CaCrF5 (space group #12), nickel replacing chromium (site 1 of 2), 1 out of 4 | DD-r²SCANH (remark: doubtful) | computed maximum gap around the Fermi energy: 4.747 eV
rutile stannic oxide, sodium replacing tin, doped with 25% sodium | PBEsol+SOC (remark: doubtful: a missing or small moment may come from starting with too little spin, or none) | computed maximum gap around the Fermi energy: 1.706 eV [measured: undoped SnO2 (rutile, P42/mnm): band gap = 3.8 eV (powder, UV-vis-NIR diffuse reflectance)]
In2SiO5 (space group P-1), Mg substituting for In (site 4 of 4), 1 in 8 | HSE | computed maximum gap around the Fermi energy: 3.853 eV | computed energy separation between the highest filled and lowest empty states: 0.240 eV | total spin magnetic moment of the cell: 1 Bohr magnetons | largest single-site spin moment (m_max): 0.421 Bohr magnetons
Pb3SnSe2Te2 (space group #99) | HSE12 | computed maximum gap around the Fermi energy: 0.372 eV | computed energy separation between the highest filled and lowest empty states: 0.372 eV
ordered ZnSnAs0.5Sb1.5 (space group #5), silicon replacing tin, 1 out of 8 | HISS (remark: doubtful: the k-points may have missed a band edge, or a crossing of bands) | computed maximum gap around the Fermi energy: 0.918 eV | computed energy separation between the highest filled and lowest empty states: 0.918 eV
Hf3Se4Te2 (space group #12) | r²SCAN+D3(BJ) | computed maximum gap around the Fermi energy: 0.209 eV | computed energy separation between the highest filled and lowest empty states: 0.209 eV
Sn2TiO4 (space group #135), germanium replacing tin, 1 out of 8 | r²SCAN+D3(BJ)-ATM | computed maximum gap around the Fermi energy: 0.925 eV | computed energy separation between the highest filled and lowest empty states: 0.925 eV [measured: undoped Sn2TiO4 (P42/mbc): band gap = 1.5 eV (powder, surface photovoltage spectroscopy)]
Sn2PtS6 (space group #12) | r²SCAN+D3(BJ) | computed maximum gap around the Fermi energy: 1.543 eV | computed energy separation between the highest filled and lowest empty states: 1.543 eV